DFT results

With PBE+U, we obtain for Cs2Co2P2O7 (Imm2, No. 44) a net magnetization of 0.00 μ_B/atom.
Calculations on the silver manganese vanadium oxide Ag2MnV3O10 (Pm, No. 6) with r2SCAN yield a net magnetization of 0.25 μ_B/atom.
With r2SCAN, we obtain for the gadolinium cobalt boride GdCo3B2 (P6/mmm, No. 191) a net magnetization of 1.32 μ_B/atom. As measured, it has a saturation moment per atom of 1.15 μB (magnetization).
With r2SCAN, we obtain for the rubidium calcium vanadium oxide RbCaV3O9 (P-6c2, No. 188) a net magnetization of 0.00 μ_B/atom.
With PBE, we obtain for NiAg (P4/mmm) a net magnetization of 0.15 μ_B/atom.
Calculations on intermetallic Co3In6Al4 (P63/mmc, No. 194) with PBE yield a net magnetization of 0.00 μ_B/atom.
Calculations on hexagonal FeTe (P63/mmc) with PW91 yield a net magnetization of 1.06 μ_B/atom.
Calculations on the chromium niobium carbide CrNbC2 (R-3m, No. 166) with r2SCAN yield a net magnetization of 0.54 μ_B/atom.
With PBE, we obtain for the hafnium vanadium selenide HfVSe4 (C2/m, No. 12) a net magnetization of 0.19 μ_B/atom.
With PBE+U, we obtain for Sr2GdAu2 (Pnnm) a net magnetization of 0.00 μ_B/atom.
Calculations on the europium zinc aluminum phosphide EuZnAlP2 (P21/m, No. 11) (ε_[010] = +0.75%, uniaxial) with PBE yield a net magnetization of 1.40 μ_B/atom.
With PBEsol, we obtain for intermetallic MnCoPt (I4mm, No. 107) ((100) biaxial strain, ε = +1.5%) a net magnetization of 0.00 μ_B/atom.